Simulation summary

GFN1-xTB (tight binding) gives Bi₂Te₂Se (Cm) an average volume per atom of 28.9 Å3/atom.

r2SCAN meta-GGA predicts that MgHfO₃ (Cmcm) has an average volume per atom of 11.1 Å3/atom.

DFT (PBEsol) gives CuSn₄ (Ccce) an average volume per atom of 23.3 Å3/atom.

HSE06 hybrid DFT gives YCoC (P42/mmc) (remark: doubtful) an average volume per atom of 15.7 Å3/atom.

HSE06 hybrid DFT predicts that TaPSe (Immm) has an average volume per atom of 17.2 Å3/atom.

HSE06 hybrid DFT predicts that Sc₂MoC₂ (C2/c) has an average volume per atom of 13.9 Å3/atom.

r2SCAN meta-GGA predicts that ordered Al₁.₅In₀.₅S₃ (Cm) ((001) plane strained biaxially by +2%) has an average volume per atom of 26.4 Å3/atom.

DFT-LDA gives HfPtS₄ (P3̄m1) ((0001) plane strained biaxially by +2%) an average volume per atom of 19.6 Å3/atom.

MACE-MPA-0 (machine-learned potential) predicts that VAu (P4/nmm) (at p = 8 GPa) has an average volume per atom of 14.8 Å3/atom.

r2SCAN meta-GGA gives Mg₂InAl₃O₈ (R3̄m) an average volume per atom of 10.3 Å3/atom.

DFT (PBEsol) gives Sr₂PtP (Amm2) an average volume per atom of 25.6 Å3/atom.

r2SCAN meta-GGA gives Sc₄GaAs₅ (Imm2) an average volume per atom of 27.2 Å3/atom.

r2SCAN meta-GGA predicts that Ge₂SiC (Pmm2) (remark: doubtful: the k-mesh, or the interpolation on it, may be too coarse) has an average volume per atom of 15.9 Å3/atom.

DFT (PBEsol) gives CuZr₂ (C2/m) (at p = 2.5 GPa) an average volume per atom of 18.4 Å3/atom. In the lab, CuZr2 (I4/mmm) at ambient pressure shows a volume of 19.33 Å³/atom (diffraction).

PET-MAD-S 1.6 (machine-learned potential) predicts that ScTi2Al4 (I4/mmm) has an average volume per atom of 17.5 Å3/atom.

r2SCAN meta-GGA gives RbScTe2 (P-3m1) an average volume per atom of 34.7 Å3/atom.

r2SCAN meta-GGA gives NaBiHf₂O₆ (R3) an average volume per atom of 13.4 Å3/atom.

DFT (PBEsol) predicts that TlCuHfSe₃ (Cmcm) has an average volume per atom of 22.6 Å3/atom.

r2SCAN meta-GGA gives ordered Ba₀.₇₅Ca₀.₂₅Te (Cmmm) an average volume per atom of 41.2 Å3/atom.

HSE12s gives AuPt (P6̄m2) an average volume per atom of 20.3 Å3/atom.

r2SCAN meta-GGA predicts that Sc2TeSeH2 (P-6m2) has an average volume per atom of 15.3 Å3/atom.

DFT (PBEsol) predicts that PdB (Cmcm) has an average volume per atom of 10.1 Å3/atom.

r2SCAN+rVV10 predicts that SnHgZn₃S₃Te₂ (Cm) has an average volume per atom of 25.4 Å3/atom.

r2SCAN-L gives Hf₂CoZnGe₂ (P3m1) an average volume per atom of 16.0 Å3/atom.

HSEsol+SOC gives K2NiF4-type Rb2ZnF4 (I4/mmm) an average volume per atom of 16.3 Å3/atom.

HSE06 hybrid DFT gives In5N2PSb2 (Imm2) an average volume per atom of 23.8 Å3/atom.

DFT (PBEsol) predicts that BaSiF₆ (R3̄m) (+2% strain applied along the [0001] axis) has an average volume per atom of 13.1 Å3/atom. As measured, unstrained BaSiF6 (R-3m) has a volume of 13.08 Å³/atom (diffraction).

DFT (PBEsol) predicts that TiSi3C4 (P3m1) (at 5 GPa) has an average volume per atom of 10.8 Å3/atom.

MACE-MPA-0 (machine-learned potential) gives Hf₃Au₆Zn₂Ga (Immm) an average volume per atom of 18.0 Å3/atom.

r2SCAN+D3(BJ) predicts that CaAs₂S₄ (R3̄m) has an average volume per atom of 21.0 Å3/atom.

r2SCAN meta-GGA predicts that WV₂ (Fd3̄m) has an average volume per atom of 14.1 Å3/atom.

TM gives ilmenite-type CaPbO₃ an average volume per atom of 14.6 Å3/atom.